| Compound | Space group | Case | measured | Method | Remark | Effective mass of electrons [m_e] |
|---|---|---|---|---|---|---|
| Cu<sub>2</sub>O (copper oxide) | Pn-3m | biaxial ε<sub>∥</sub> = +1.2%, (110) plane | unstrained Cu2O (cuprite, Pn-3m): electron mass = 1 m_e (single crystal, 1.2 K, magneto-absorption up to 32 T with exciton level fit) | GGA-PBEsol | - | 0.97 |
| cubic perovskite BaTiO<sub>3</sub> | - | - | BaTiO3 (phase not stated): electron mass = 10 m_e (smallest effective mass, slightly oxygen-deficient) | GLLB-SC | - | 0.76 |
| cubic PbTiO<sub>3</sub> | Pm-3m | - | - | mBJ | doubtful | 0.86 |
| rock-salt BaS | Fm-3m | biaxial ε<sub>∥</sub> = +0.5%, (001) plane | - | GGA-PBEsol | doubtful | 0.41 |